Q: What does r2SCAN meta-GGA give for HfO8Sn2Zr [P2]?
A: The average distance from the Sn site to its 6 nearest neighbors is 2.081 angstrom.

Q: What does HSE06 hybrid DFT give for an ultrathin sheet of S2Se2SnZr?
A: The computed minimum vertical band gap is 1.632 eV.

Q: What does DFT (PBE) give for GaNi5Zn4 [P4/m] (uniaxially strained by -3.6% along [001])?
A: The V/N is 12 Å3/atom.

Q: What does DFT-LDA give for a sheet of SnAsSe3 (+4.8% uniaxial strain in its plane, at right angles to a shortest lattice vector)?
A: The electron affinity (EA) is 4.7 eV.

Experimentally, CuS (P63/mmc) has a volume of 16.96 Å³/atom (295 K, diffraction).
Q: What does DFT (PBEsol) give for copper(II) sulphide [Fm-3m]?
A: The V/N is 14 Å3/atom.

Task: estimate the PBE+D3(BJ) result for AlBNP [P-6m2].
Answer: V/N 14 Å3/atom

Q: What does LAK give for HfO4Sr2 [I4/mmm] (in the Sr2RhO4 lattice)?
A: The computed minimum vertical band gap is 4.989 eV.

Task: estimate the DFT (PBE) result for α-cristobalite GeO2 [P41212] (-2.4% biaxial strain in the (001) plane).
Answer: energy difference ΔE with respect to the unstrained lattice 2.904 meV per atom and mean biaxial stress (tension positive) -1.053 GPa

Q: What does DFT-LDA give for trisilver arsenide [Pmm2]?
A: The D(E) averaged from about 0.2 eV below to about 0.2 eV above E_F is 0.304 states/eV per atom.

Task: estimate the PBE+D3(BJ) result for Mo3S8Ta [Imm2] (uniaxially strained by -0.5% along [001]).
Answer: V/N 18 Å3/atom

Q: What does PET-OMat-S (machine-learned potential) give for Pb6S2SeTe3 [P31m] (remark: without LO-TO splitting)?
A: The highest Γ-point phonon frequency is 178 cm-1.

Q: What does DFT (PBEsol) give for B2SiV5 T2 phase (uniaxially strained by +2.4% along [100], zero transverse strain)?
A: The D(E) averaged from about 0.4 eV below to about 0.4 eV above E_F is 0.498 states/eV per atom, the energy difference ΔE with respect to the unstrained lattice is 9.218 meV per atom and the uniaxial stress (tension positive) is 11.09 GPa.

Task: estimate the optB88-vdW result for MoS2Te2W [P3m1] (+2.25% shear deformation between [1-100] and [11-20]).
Answer: energy difference ΔE with respect to the unstrained lattice 2.221 meV per atom and tangential stress 1.404 GPa

Q: What does DFT (PBE) give for half-Heusler yttrium platinum bismuth (uniaxially strained by +2% along [111])?
A: The computed electronic band gap is 0.0 eV.

Q: What does DFT (PBE) give for RbLiTa2O6 [Amm2] (-3% biaxial strain in the (001) plane, other dimensions held)?
A: The computed electronic band gap is 2.5 eV.

Q: What does r2SCAN meta-GGA give for Hf2LuO8Ta [I-4] (remark: doubtful)?
A: The hole effective mass m_h* harmonically averaged over directions is 1.986 m_e.

Experimentally, unstrained AlAs (F-43m) has a volume of 22.67 Å³/atom (diffraction).
Task: estimate the rev-vdW-DF2 result for wurtzite aluminium arsenide (-1.5% equibiaxial strain in (0001)).
Answer: V/N 23 Å3/atom

Q: What does r2SCAN meta-GGA give for HfNbO4 [I41md]?
A: The D(E) averaged from about 0.4 eV below to about 0.4 eV above E_F is 0.510 states/eV per atom.

Task: estimate the PET-OMat-S (machine-learned potential) result for Ge5SnN8 [Pm] (+1% biaxial strain in the (100) plane).
Answer: V/N 14 Å3/atom

Measurements on Ag2BaS2 (P-3m1) find a volume of 23.97 Å³/atom (diffraction).
Task: estimate the DFT (PBE) result for Ag2BaS2 [P-3m1].
Answer: V/N 25 Å3/atom

In the lab, LaCrO3 (perovskite, Pnma) shows an ordered moment of 2.8 μB (for Cr).
Task: estimate the DFT (PBE) result for lanthanum orthochromite [P63/mmc].
Answer: D(E) averaged from about 0.2 eV below to about 0.2 eV above E_F 0.623 states/eV per atom, degree of spin polarisation around E_F 100 %, maximum spin magnetic moment on a single atom 2.879 Bohr magnetons and total energy with respect to the Pm-3m structure 183.0 meV per atom

Task: estimate the HSE06@PBE result for CsF2Rb [P4/mmm].
Answer: computed electronic band gap 7.0 eV

Task: estimate the DFT (PBE) result for Ti7NbC4 [R3m].
Answer: D(E) averaged from about 0.4 eV below to about 0.4 eV above E_F 0.568 states/eV per atom

Q: What does DFT (PBE) give for O4RuTi [P-421m] (uniaxially strained by +0.5% along [001]) (remark: without LO-TO splitting)?
A: The highest Γ-point phonon frequency is 702 cm-1.

Task: estimate the SevenNet-0+D3(BJ) (machine-learned potential) result for LuO3Sc [R-3c].
Answer: modulus of rigidity (Hill average) 42.52 GPa, E_Hill 115.7 GPa, second-order elastic constant C11 259.3 GPa, second-order elastic constant C12 203.2 GPa, second-order elastic constant C13 73.99 GPa and second-order elastic constant C33 148.3 GPa

Q: What does r2SCAN meta-GGA give for TaNbW2C2N2 [Pmm2]?
A: The lattice constant a is 2.859 angstrom, the lattice parameter b is 2.936 angstrom, the unit-cell edge length c is 10.16 angstrom, the volumetric mass density is 13.50 g/cm^3, the nearest-neighbor distance averaged over all atoms is 2.208 angstrom and the shortest Ta–neighbor distance in the first coordination shell is 2.192 angstrom.

Task: estimate the DFT-LDA result for GaInS2 [P-3m1] (remark: doubtful: it includes the strain energy of another functional's geometry).
Answer: enthalpy of formation -0.6 eV per atom

Task: estimate the r2SCAN+D3(BJ) result for ReSe3TeTi [P3m1] (P = 6 GPa).
Answer: D(E) averaged from about 0.2 eV below to about 0.2 eV above E_F 0.614 states/eV per atom

Task: estimate the PET-MAD-S 1.6 (machine-learned potential) result for Al3As2GaN6 [P3m1].
Answer: enthalpy of formation -0.5 eV per atom

Q: What does SevenNet-l3i5 (machine-learned potential) give for CaO3Ta [Pm-3m]?
A: The modulus of rigidity (Hill average) is 52.47 GPa, the E_Hill is 144.6 GPa, the second-order elastic constant C11 is 394.3 GPa, the second-order elastic constant C12 is 98.97 GPa, the second-order elastic constant C44 is 21.66 GPa and the Poisson's ratio (Voigt–Reuss–Hill average) is 0.378.

Task: estimate the DFT (PBEsol) result for niobium(IV) oxide [I41/amd] (uniaxially strained by +3% along [001]).
Answer: avg. transverse strain ε_T -0.168 %

Q: What does PET-MAD-S 1.6+D3(BJ) (machine-learned potential) give for Cu2In2S3Se [C2]?
A: The lowest optical-branch frequency at the BZ center (negative for an imaginary mode) is 58.52 cm-1.